Task: estimate the DFT (PBEsol) result for a (001) slab of Hf2NbN3 (Immm, no. 71) (4.7 Å slab).
Answer: avg. NN distance rNN 2.168 Å, vertical distance between the film's topmost and bottommost nuclei 2.994 Å and minimum nearest-neighbour distance 2.160 Å

Task: estimate the DFT (PBE) result for ordered Ga0.5Al0.5As0.5Sb0.5 (Cm, no. 8).
Answer: V/N 27 A^3/atom

Task: estimate the r2SCAN meta-GGA result for neutral antisite Ta on the W sublattice (TaW) in Ta3WN4 (P-6m2, no. 187) (periodic cell with 32 atoms).
Answer: electronic DOS in a window of about ±0.4 eV centered on the Fermi energy 0.206 states/eV per atom

Q: What does DFT-LDA give for Ca3PI3 (Pm-3m, no. 221)?
A: The calculated widest gap in the density of states around EF is 1.110 eV and the calculated E_LUMO − E_HOMO is 1.110 eV.

Task: estimate the DFT (PBE) result for a neutral vacant O site (VO) (site 1 of 3) in RuIr3O8 (Cmmm, no. 65) (pure-element reservoirs, 24-atom supercell).
Answer: E_form 3.3 eV

Task: estimate the PET-OMAD-S (machine-learned potential) result for a (10-10) slab of HfZr2N3 (P-3m1, no. 164) (5.6 Å slab).
Answer: E_surf 2.8 J/m²

Task: estimate the DFT (PBEsol) result for ordered Ge0.25Si0.75O2 (P2/m, no. 10).
Answer: a-axis length 4.248 Å, lattice parameter b 2.734 Å and c-axis lattice parameter 8.518 Å

Q: What does DFT (PBE) give for a (010) slab of GeSi5 (Imm2, no. 44) (11.7 Å layer with hydrogen surface passivation)?
A: The surface energy γ relative to the bulk crystal and gas-phase H2 is 0.139 J/m².

Task: estimate the DFT (PBEsol) result for HfZr5N8 (I-4).
Answer: Γ-point frequency of the computational cell's topmost phonon branch 769.1 cm^-1 and Hf3N4–Zr3N4 mixing energy (I-43d endmembers as reference) 0.282 meV/atom

Q: What does DFT (PBEsol) give for a (100) slab of Zn6TeS2Se3 (C2, no. 5) (11.9 Å slab)?
A: The electron affinity is 3.9 eV.

Task: estimate the MACE-MPA-0 (machine-learned potential) result for TaAsO (P21/c, no. 14).
Answer: formation energy -1.3 eV/atom

Q: What does PW91 give for a substitutional Mn impurity at the Ru site (MnRu) (site 6 of 7) in Ru7Ir3 (P3m1, no. 156) (Mn doping level: 14.3%)?
A: The electronic DOS in a window of about ±0.4 eV centered on the Fermi energy is 0.897 states/eV per atom.

Task: estimate the PBE+D3(BJ) result for TiMoSSe3 (P3m1).
Answer: electronic DOS in a window of about ±0.4 eV centered on the Fermi energy 0.273 states/eV per atom

Task: estimate the MACE-MPA-0 (machine-learned potential) result for BaN2 (C2/c, no. 15).
Answer: formation energy -0.6 eV/atom
Experiment gives it a formation enthalpy of -172 kJ/mol.

Q: What does HSE06 hybrid DFT give for CsNiCl3 (P63/mmc, no. 194)?
A: The calculated electronic band gap is 4.2 eV.
As measured, CsNiCl3 (P63/mmc) has an optical gap of 3.51 eV (powder, diffuse reflectance).

Q: What does HSE06@PBE give for a (110) film of LiZnN (about 10 Å thick)?
A: The calculated electronic band gap is 1.5 eV.